Crystal, Space group, Case, Functional, Remark, Result, experimental value
LiAu2F6, No. 150, -, SevenNet-l3i5 (machine-learned potential), -, formation energy from the elements -1.37 eV atom⁻¹, -
Al5P2AsSb2, I-4m2, -, mTASK, -, electron band mass 0.38 mₑ, -
Zr2NbSn2Se10, No. 156, -, HSE06 hybrid DFT, doubtful: it includes the strain energy of another functional's geometry, formation energy from the elements -0.93 eV atom⁻¹, -
Pb2Cd2SnSe5, No. 2, P-1 atomic arrangement with 60% mixed pairs, r2SCAN meta-GGA, doubtful: it includes the strain energy of another functional's geometry, formation energy from the elements -0.59 eV atom⁻¹, -
ZrTi3B2, No. 8, -, r2SCAN meta-GGA, -, unit cell dimension a 11.64 angstrom; lattice parameter b 3.105 angstrom; unit cell dimension c 4.755 angstrom; crystal density 5.064 g/cm3; mean NN distance 2.203 angstrom, -
ditungsten nitride, No. 162, using the Cr2N cell parameters, DFT (PBEsol), -, "near-Fermi-level density of states (DOS, window half-width ≈ 0.2 eV) 0.391 states/eV per atom; shear modulus (VRH average) 292.4 GPa; VRH Young's modulus 799.4 GPa; C11 1348 GPa; C12 701.1 GPa; C13 925.2 GPa", "W2N (fcc, Fm-3m): Young's modulus 295 GPa (film, 298 K, nanoindentation)"
C10H6Tl2F4N4, No. 12, at 4 GPa, HSE06+D3(BJ), without LO-TO splitting, maximum zone-center phonon frequency (no LO-TO splitting) 3314 cm-1, -
C14H6Mn2O6, P-1, at 6 GPa, r²SCAN+D3(BJ), -, volume 9.3 Å^3/atom, "C14H6Mn2O6 (P-1) at ambient pressure: volume 12.14 Å³/atom (150 K, diffraction)"
NbCo6Ti5, No. 65, -, DFT (PBEsol), -, volume 12.9 Å^3/atom, -
CaGa2Se2Te2, No. 66, +2.4% biaxial strain parallel to (001), HSE06 hybrid DFT, -, unit cell dimension a 6.714 angstrom; lattice parameter b 11.20 angstrom; unit cell dimension c 11.13 angstrom; crystal density 4.705 g/cm3; mean NN distance 2.622 angstrom; distance from selenium to the closest atom in its first coordination shell 2.443 angstrom, -
Cs3SO4F, No. 140, -, SevenNet-0 (machine-learned potential), without LO-TO splitting, maximum zone-center phonon frequency (no LO-TO splitting) 1010 cm-1, -
V5In4, No. 139, -, PET-OMat-S (machine-learned potential), -, shear modulus (VRH average) 30.89 GPa; VRH Young's modulus 84.77 GPa; C11 149.1 GPa; C12 75.81 GPa; C13 102.4 GPa; C33 137.1 GPa, -